{"formula": "(11-20) NaBiSSe surface", "sg": "R3m", "case": "film thickness 8.3 Å", "xc": "revPBE", "valence band maximum below the vacuum level [eV]": 4.81}
{"formula": "In4TeSeS2", "sg": "Cm", "xc": "vdW-DF-cx", "electron effective mass m* [m0]": 0.10}
{"formula": "TiPt2TeSSe4", "case": "nanosheet", "xc": "r2SCAN", "valence band maximum below the vacuum level [eV]": 4.97}
{"formula": "YNi2B2C", "sg": "I4/mmm", "measured": "a = 3.526 Å (diffraction)", "xc": "PBE", "a [Å]": 3.544, "unit cell dimension c [Å]": 10.41, "calculated density [g/cm^3]": 6.094, "nearest-neighbor distance averaged over all atoms [Å]": 1.862, "minimum interatomic distance [Å]": 1.495}
{"formula": "PtPdSi", "sg": "F-43m", "case": "gold replacing palladium (Au_Pd), sublattice concentration 1/8", "xc": "r2SCAN", "a [Å]": 5.712, "average bond length at the dopant site (4 nearest neighbors) [Å]": 2.524, "atomic volume change ΔΩ/Ω0 [%]": 1.042}
{"formula": "SnSi5N8", "sg": "Pm", "case": "O substituting for N (site 4 of 8), 12.5% O", "xc": "WC", "theoretical largest gap near EF [eV]": 1.048, "theoretical energy separation between the highest filled and lowest empty states [eV]": 0.000}
{"formula": "epsilon-Ag3Sn", "sg": "Pmmn", "case": "(100) surface, 7.3 Å film", "xc": "PBE", "density of states within about 0.2 eV of the Fermi energy [states/eV per atom]": 0.325}
{"formula": "(1 1 0) quaternary Heusler VFeCoAl surface", "sg": "F-43m", "case": "film thickness 4.0 Å", "xc": "AM05", "workfunction [eV]": 4.42}
{"formula": "(1 0 0) LiP5 surface", "sg": "Pna21", "case": "film thickness 10.5 Å", "xc": "PBE", "theoretical electronic band gap [eV]": 0.65}
{"formula": "(11-20) Cs2O surface", "sg": "R-3m", "case": "film thickness 10.7 Å", "xc": "PBE", "valence band maximum below the vacuum level [eV]": 2.11}
{"formula": "InPN2", "sg": "P3m1", "case": "nanosheet, 1-layer slab", "xc": "PBE+D3(BJ)", "remark": "doubtful", "workfunction [eV]": 4.16}
{"formula": "ZrCl4", "sg": "P2/c", "measured": "formation enthalpy -230 kcal/mol (298 K)", "xc": "LDA", "remark": "doubtful: it includes the strain energy of another functional's geometry", "formation enthalpy [eV/atom]": -2.00}
{"formula": "ordered In0.5Al0.5Sb", "sg": "R3m", "case": "silicon replacing aluminum (Si_Al), x_Si = 25%", "xc": "PBE", "a [Å]": 4.565, "unit cell dimension c [Å]": 22.19, "average bond length at the dopant site (4 nearest neighbors) [Å]": 2.735, "atomic volume change ΔΩ/Ω0 [%]": 0.461}
{"formula": "NbWSe2S2", "sg": "P3m1", "xc": "GFN1-xTB (tight binding)", "density of states within about 0.4 eV of the Fermi energy [states/eV per atom]": 0.524}
{"formula": "(0 0 1) C54 TiSi2 surface", "sg": "Fddd", "case": "film thickness 8.6 Å", "xc": "PBEsol", "density of states within about 0.2 eV of the Fermi energy [states/eV per atom]": 0.803}
{"formula": "orthorhombic Co2Si", "case": "copper replacing cobalt (Cu_Co) (site 1 of 2), sublattice concentration 1/16", "xc": "SevenNet-0 (machine-learned potential)", "ΔE_sub [eV]": 0.68}
{"formula": "ZrSSe", "sg": "P3m1", "case": "sheet, 2 layers", "xc": "HSE06@PBE", "remark": "doubtful", "valence band maximum below the vacuum level [eV]": 6.24}
{"formula": "(1 1 0) NiCuO4 surface", "sg": "Imma", "case": "film thickness 4.0 Å", "xc": "PBEsol", "workfunction [eV]": 6.78}
{"formula": "CuPt-ordered Ga2PAs", "sg": "R3m", "case": "(11-20) surface, 4.0 Å film", "xc": "PBE", "E_surf [J/m^2]": 0.57}
{"formula": "H2YGaO4", "sg": "Pm", "xc": "MACE-MPA-0 (machine-learned potential)", "formation enthalpy [eV/atom]": -2.18}
{"formula": "NbMoAlC", "sg": "P-6m2", "xc": "LAK", "density of states within about 0.4 eV of the Fermi energy [states/eV per atom]": 0.443}
{"formula": "BiSb3SeSTe4", "case": "sheet", "xc": "TPSS", "electron effective mass m* [m0]": 0.10}
{"formula": "(0 0 1) orthorhombic InS surface", "case": "film thickness 7.9 Å", "xc": "PBEsol", "nearest-neighbor distance averaged over all atoms [Å]": 2.530, "vertical distance between the film's topmost and bottommost nuclei [Å]": 8.808, "minimum interatomic distance [Å]": 2.527}
{"formula": "orthorhombic SiS2", "sg": "Ibam", "case": "Al substituting for Si, 1 in 16", "xc": "PBE+D3(BJ)", "remark": "doubtful", "net spin magnetic moment per cell [μB]": 0.175, "max. atomic spin moment ms [μB]": 0.015}